First-principles data

r2SCAN+rVV10 predicts that orthorhombic CoK₂As₂ [Cmcm, No. 63] has a density of 3.81 g/cm³, a cohesive energy of 2.89 eV/atom and a states at Fermi level of 0.277 per eV per atom.
DFT (PBE) gives orthorhombic GeIrI [Pca2₁, No. 29] a volume of 21.6 Å³/atom.
DFT (PBE) predicts that hexagonal Cr₂B₅ [P6̄m2, No. 187] has a formation energy of -0.34 eV/atom.
DFT (r2SCAN) gives cubic PtIrNb₆ [Pm3̄, No. 200] a magnetic moment of 0.00 μB/atom.
DFT (PBE) predicts that hexagonal caesium platinide (Cs₂Pt) [P6₃/mmc, No. 194] (spin-paired calculation) has a formation energy of 0.01 eV/atom.
r2SCAN+rVV10 predicts that P4O8 [C2/c] has a calculated band gap of 4.60 eV.
hybrid DFT (HSE06) gives orthorhombic distrontium cerium oxide (Sr₂CeO₄) [Pbam, No. 55] a calculated band gap of 4.18 eV.
DFT (r2SCAN) gives tetragonal Ni₂RbAsP [P4/nmm, No. 129] a formation energy of -0.50 eV/atom.
DFT (r2SCAN) gives tetragonal VTl₂NaS₄ [I4̄2m, No. 121] a volume of 25.5 Å³/atom.
DD-r2SCANH with spin-orbit coupling gives orthorhombic lanthanum yttriate an excess of the least direct gap over the band gap by DD-r2SCANH of 0.02 eV.
r2SCAN+rVV10 gives rhombohedral CdCaS₂ [R3̄m, No. 166] a density of 4.20 g/cm³, an energy above competing phases of 40 meV/atom and a cohesive energy of 4.02 eV/atom.
r2SCANh gives trigonal MgLiNaS₂ [P3m1, No. 156] a calculated band gap of 4.16 eV.
r2SCAN+rVV10 gives tetragonal ZnBiO₂Cl [P4mm, No. 99] a density of 6.43 g/cm³ and a cohesive energy of 3.74 eV/atom.
DFT (PBE) predicts that Cs2CrI4 [P21/m] has a formation energy of -0.99 eV/atom.
DFT (r2SCAN) predicts that rhombohedral LiNaB₂O₃F₂ [R32, No. 155] has a calculated band gap of 7.08 eV.
DFT (r2SCAN) predicts that tetragonal Sn₈Ni₇La₄ [P4̄2m, No. 111] has a volume of 21.2 Å³/atom.
DFT (r2SCAN) predicts that triclinic Lu₆Sr₂O₁₁ [P1, No. 1] has a volume of 13.7 Å³/atom.
r2SCAN+D4 predicts that monoclinic (C₄H₈O₂)(I₂) [C2/m, No. 12] has a calculated band gap of 2.39 eV.
r2SCANh gives Na2PtH4 [P4/mmm] a calculated least direct gap of 0.96 eV, a density of 4.60 g/cm³ and an energy above competing phases of -33 meV/atom.
In experiments on Li3TaO4 (C2/c), the volume is 9.43 Å³/atom (293 K, diffraction). DFT (r2SCAN) predicts that tetragonal trilithium tantalate (Li₃TaO₄) [P4/mmm, No. 123] has a volume of 11.0 Å³/atom.
Experiment gives MnGdGe (Pnma) a volume of 20.35 Å³/atom (diffraction). DFT (r2SCAN) predicts that orthorhombic MnGdGe [Pnma, No. 62] has a volume of 20.5 Å³/atom.
DFT (r2SCAN) predicts that monoclinic Na₂GeO₂Te [Cc, No. 9] has a magnetic moment of 0.00 μB/atom.
r2SCAN+rVV10 gives tetragonal PtLu₂SrO₅ [P42₁2, No. 90] a density of 10.19 g/cm³ and a cohesive energy of 6.47 eV/atom.
the Bethe-Salpeter equation (on r2SCAN's bands) predicts that orthorhombic cesium cadmium tribromide (CsCdBr₃) [Pnma, No. 62] has a binding energy of the lowest singlet exciton by the Bethe-Salpeter equation of 0.579 eV.
DFT (r2SCAN) gives hexagonal InPtLu [P6̄2m, No. 189] a magnetic moment of 0.00 μB/atom.
r2SCAN with spin-orbit coupling gives PbLa2Se4 [I-42d] a spin splitting at the valence edge in r2SCAN of 20 meV, a spin splitting at the conduction edge in r2SCAN of 19 meV and a valley splitting of the valence edge in r2SCAN of 20 meV.
DFT (PBE) predicts that monoclinic Ga₂ZnCo [P2₁/c, No. 14] has a density of 6.87 g/cm³, an energy above competing phases of 12 meV/atom, a cohesive energy of 3.06 eV/atom and a states at Fermi level of 0.12 per eV per atom.
r2SCAN, from the Fermi surface gives B20 cobalt monosilicide a mean plasma frequency of 0.88 eV.
DFT (r2SCAN) gives tetragonal BeSiO₃ [I4̄2d, No. 122] an electronic permittivity by r2SCAN of 2.60.
hybrid DFT (HSE06) gives orthorhombic Li₅BO₄ [Pmmn, No. 59] a calculated least direct gap of 7.37 eV.
DFT (PBE) predicts that rhombohedral IrBiBa₂O₆ [R3̄, No. 148] has a density of 8.19 g/cm³, an energy above competing phases of 10 meV/atom, a cohesive energy of 4.95 eV/atom and a states at Fermi level of 0.44 per eV per atom.
DFT (r2SCAN) predicts that rhombohedral ThHoSe₂ [R3̄m, No. 166] has a bulk modulus of 94 GPa.